DFT results

Task: estimate the r²SCAN+rVV10 result for OsC₆N₄H₈Cl₄ (#2).
Answer: atomic volume 12.1 Å³ per atom
In the lab, it shows a volume of 12.45 Å³/atom (100 K, diffraction).

Task: estimate the r²SCAN+rVV10 result for C₁₄H₁₈HgI₂N₂ (#2).
Answer: atomic volume 11.7 Å³ per atom

Q: What does r²SCAN+rVV10 give for Ce2SBr2 (R-3m)?
A: The atomic volume is 29.3 Å³ per atom.

Task: estimate the DFT (r2SCAN) result for Zr₂FeCu (#123).
Answer: atomic volume 17.0 Å³ per atom

Q: What does DFT (r2SCAN) give for Na₂HfTe₃O₁₂ (#166)?
A: The atomic volume is 15.1 Å³ per atom.

Q: What does DFT (r2SCAN) give for TiNiCu (#62)?
A: The atomic volume is 12.6 Å³ per atom.

Q: What does DFT (r2SCAN) give for Cu₆AuSi₂ (#12)?
A: The atomic volume is 13.0 Å³ per atom.

Q: What does DFT (r2SCAN) give for Pm₂TbYN₄ (#10)?
A: The atomic volume is 15.7 Å³ per atom.